Computed values

* LiSAF (LiSAF): optB88-vdW length of lattice vector a 5.100 angstrom, lattice parameter c 10.269 angstrom [experiment: a = 5.084, c = 10.21 Å (LiCaAlF6 type)]
* Cs2ZnGe3Se8 [P212121]: revPBE+D3 length of lattice vector a 7.565 angstrom, b-axis length 12.277 angstrom, lattice parameter c 17.625 angstrom [experiment: a = 7.576, b = 12.619, c = 17.654 Å (293 K, diffraction, on the paper's own axes)]
* alpha-ThSi2-type LaSi2 [I41/amd]: HSE length of lattice vector a 4.271 angstrom, lattice parameter c 14.006 angstrom [experiment: a = 4.28, c = 13.75 Å (C_c (ThSi2 type))]
* tetragonal lithium aluminate [P4<sub>1</sub>2<sub>1</sub>2]: LDA length of lattice vector a 5.102 angstrom, lattice parameter c 6.168 angstrom [experiment: a = 5.181, c = 6.309 Å (γ-NaAlO2 type)]
* orthorhombic bismuth tantalate: r²SCAN length of lattice vector a 5.660 angstrom, b-axis length 11.800 angstrom, lattice parameter c 4.984 angstrom [experiment: a = 5.638, b = 11.773, c = 4.961 Å (diffraction, on the paper's own axes)]
* NaOsO3 [Pnma]: HSE length of lattice vector a 5.367 angstrom, b-axis length 7.561 angstrom, lattice parameter c 5.322 angstrom [experiment: a = 5.383, b = 7.576, c = 5.324 Å (powder, X-ray diffraction at ambient conditions, on the paper's own axes)]
* monoclinic cerium phosphate [P2<sub>1</sub>/c]: r2SCAN+D3 length of lattice vector a 6.457 angstrom, b-axis length 7.019 angstrom, lattice parameter c 8.195 angstrom, β 126.40 degrees [experiment: b = 7.025 Å (powder X-ray diffraction, on the paper's own axes)]
* inverse spinel cobalt gallate [Imma]: vdW-DF-cx length of lattice vector a 5.702 angstrom, b-axis length 5.963 angstrom, lattice parameter c 8.435 angstrom
* monoclinic aluminum chloride [C2/m]: HSE length of lattice vector a 5.972 angstrom, b-axis length 10.342 angstrom, lattice parameter c 7.157 angstrom, β 106.07 degrees [experiment: a = 5.914, b = 10.234, c = 6.148 Å (diffraction structure refinement, on the paper's own axes)]
* B1 magnesium sulfide: BLYP length of lattice vector a 5.290 angstrom [experiment: a = 5.191 Å (face-centred cubic)]
* tetragonal Cu<sub>3</sub>Ba<sub>2</sub>O<sub>4</sub>Cl<sub>2</sub> [I4/mmm]: RPBE length of lattice vector a 5.601 angstrom, lattice parameter c 14.948 angstrom [experiment: a = 5.517, c = 13.808 Å (diffraction)]
* rhombohedral boron subphosphide [R-3m]: revPBE+D3 length of lattice vector a 5.938 angstrom, lattice parameter c 11.703 angstrom [experiment: a = 5.989, c = 11.859 Å (powder X-ray diffraction)]
* triclinic tetratitanium heptoxide [P-1]: RPBE length of lattice vector a 5.676 angstrom, b-axis length 7.021 angstrom, lattice parameter c 7.233 angstrom, unit-cell parameter α 64.18 degrees, β 70.95 degrees, unit cell angle ∠(a, b) 74.90 degrees [experiment: a = 5.593 Å (X-ray diffraction, on the paper's own axes)]
* KTaO3 [Pm-3m]: PBE0 length of lattice vector a 3.986 angstrom [experiment: a = 3.989 Å (perovskite, cubic or pseudocubic cell)]
* monoclinic EuKGeS<sub>4</sub> [P2<sub>1</sub>]: r2SCAN+rVV10 length of lattice vector a 6.617 angstrom, b-axis length 6.665 angstrom, lattice parameter c 8.522 angstrom, β 107.71 degrees
* orthorhombic InBa<sub>2</sub>SbSe<sub>5</sub> [Cmc2<sub>1</sub>]: rVV10 length of lattice vector a 4.372 angstrom, b-axis length 19.319 angstrom, lattice parameter c 13.264 angstrom [experiment: a = 4.305, b = 18.968, c = 13.034 Å (153 K, X-ray diffraction, on the paper's own axes)]